At the PBE level, LiBC in F-43m, cubic shows a mean atomic volume of 6.3 Å3/atom.
According to r2SCAN, InTe in I4/mcm, tetragonal has a mean atomic volume of 31.5 Å3/atom. Experiment gives InTe (Fm-3m) a volume of 29.22 Å³/atom (diffraction).
According to r²SCAN+rVV10, NaMn2AlO6 in C2/m, monoclinic has a mean atomic volume of 11.5 Å3/atom.
At the r2SCAN level, LuIrSe3 in Pnma, orthorhombic shows a mean atomic volume of 20.5 Å3/atom.